{"compound": "ordered Hf0.5Zr0.5S2", "space_group": "P-3m1", "system": "ε_biax = +1.2% in the (0001) plane", "method": "PBE+D3(BJ)", "unit-cell edge length a [Å]": 3.660, "lattice parameter c [Å]": 22.83, "density [g/cc]": 4.991, "mean nearest-neighbour distance [Å]": 2.555, "smallest first-neighbour distance of zirconium [Å]": 2.562, "longest Zr–X distance (X = first-shell neighbor) [Å]": 2.562}
{"compound": "hcp copper", "system": "+2% uniaxial deformation along [11-20]", "method": "GFN1-xTB (tight binding)", "mean atomic volume [Å³ per atom]": 14.1, "experiment": "unstrained Cu (Fm-3m): volume = 11.58 Å³/atom (diffraction)"}
{"compound": "As1 P1", "system": "freestanding sheet, +1.5% in-plane biaxial strain", "method": "HSE06@PBE", "electron affinity χ [eV]": 3.55}
{"compound": "Al4 N3 P1", "space_group": "P-6m2", "method": "PET-OMat-S+D3(BJ) (machine-learned potential)", "frequency of the lowest Γ-point optical mode (negative values denote imaginary frequencies) [cm-1]": -413.2}
{"compound": "ordered Sn0.5Ge0.5Te2", "space_group": "Cmc2_1", "method": "rev-vdW-DF2", "near-Fermi-level density of states (DOS, window half-width ≈ 0.4 eV) [states/eV per atom]": 0.403}
{"compound": "Al1 B1 N2", "space_group": "P3m1", "system": "ε_biax = -3% in the (0001) plane", "method": "DFT (PBEsol)", "remark": "without LO-TO splitting", "highest optical phonon frequency at Γ [cm-1]": 1165}
{"compound": "Pt1 S4 Ti1", "space_group": "P-3m1", "method": "DFT (LDA)", "near-Fermi-level density of states (DOS, window half-width ≈ 0.2 eV) [states/eV per atom]": 0.197}
{"compound": "cubic perovskite cesium cadmium tribromide", "space_group": "Pm-3m", "method": "DFT (r2SCAN)", "isotropic shear modulus μ (Hill approximation) [GPa]": 14.26, "isotropic Young's modulus in the Voigt–Reuss–Hill (VRH) scheme [GPa]": 36.81, "c11 [GPa]": 52.77, "c12 [GPa]": 17.69, "c44 [GPa]": 12.41, "Hill-averaged Poisson ratio": 0.291, "experiment": "CsCdBr3 (P63/mmc): shear modulus = 7.7 GPa (G66, approximate)"}
{"compound": "Fe1 Li2 S3", "space_group": "Cm", "method": "DFT (PBEsol)", "heat of formation [eV atom⁻¹]": -0.71}
{"compound": "C5 Nb4 W1", "space_group": "R-3m", "method": "LAK", "near-Fermi-level density of states (DOS, window half-width ≈ 0.2 eV) [states/eV per atom]": 0.423}
{"compound": "Hf1 S2 Se2 V1", "space_group": "P-3m1", "method": "DFT (LDA)", "calculated E_gap [eV]": 0.00}
{"compound": "Co1 Ni1 Si6 Ti1", "space_group": "P3m1", "system": "+1% uniaxial deformation along [1-100]", "method": "DFT (PBEsol)", "remark": "doubtful: the average over energy may be far from the value at the Fermi level itself, and can even change the other way", "near-Fermi-level density of states (DOS, window half-width ≈ 0.2 eV) [states/eV per atom]": 0.258}
{"compound": "O6 Pb1 Sn1 Sr2", "space_group": "P4/mmm", "method": "DFT (LDA)", "heat of formation [eV atom⁻¹]": -2.27}
{"compound": "antifluorite disodium selenide", "method": "DFT (LDA)", "calculated E_g (direct) [eV]": 2.120}
{"compound": "N8 V1 W7", "space_group": "P3m1", "system": "+1.5% uniaxial deformation along [0001]", "method": "PET-MAD-S 1.6 (machine-learned potential)", "mean atomic volume [Å³ per atom]": 10.0}
{"compound": "CuAlO2 (copper aluminum dioxide)", "space_group": "P4mm", "method": "MACE-MPA-0 (machine-learned potential)", "frequency of the lowest Γ-point optical mode (negative values denote imaginary frequencies) [cm-1]": -262.7}
{"compound": "Sb2S3", "space_group": "C2/m", "system": "-1.5% uniaxial strain along [100]", "method": "PBE+D3(BJ)", "longest S–X distance (X = first-shell neighbor) [Å]": 2.669, "strain averaged over the two transverse directions [%]": 0.523}
{"compound": "Cd2 Cl1 P1", "space_group": "R-3m", "method": "PET-OMAD-S (machine-learned potential)", "heat of formation [eV atom⁻¹]": -0.33}
{"compound": "rock salt strontium monosulfide", "method": "GW (G₀W₀@PBE)", "calculated E_gap [eV]": 4.00, "experiment": "band gap = 4.32 eV (an indirect gap, at an unstated temperature)"}
{"compound": "Al1 As1 P1 Tl1", "space_group": "R3m", "method": "DFT (r2SCAN)", "calculated E_g (direct) [eV]": 0.268}
{"compound": "YGaO3", "space_group": "R32", "method": "MACE-MPA-0 (machine-learned potential)", "isotropic shear modulus μ (Hill approximation) [GPa]": 58.68, "isotropic Young's modulus in the Voigt–Reuss–Hill (VRH) scheme [GPa]": 156.6, "c11 [GPa]": 257.8, "c12 [GPa]": 128.4, "c13 [GPa]": 112.2, "c33 [GPa]": 211.8}
{"compound": "Au1 Ga3", "space_group": "Pm-3n", "system": "external pressure of 2.5 GPa", "method": "DFT (PBEsol)", "mean atomic volume [Å³ per atom]": 17.0}
{"compound": "ordered TlGaSe1.5Te0.5", "space_group": "P3m1", "method": "DFT (LDA)", "heat of formation [eV atom⁻¹]": -0.28}
{"compound": "Ca1 O3", "space_group": "Pmm2", "method": "DFT (r2SCAN)", "near-Fermi-level density of states (DOS, window half-width ≈ 0.2 eV) [states/eV per atom]": 0.196, "average Fermi velocity [10⁵ m/s]": 8.159}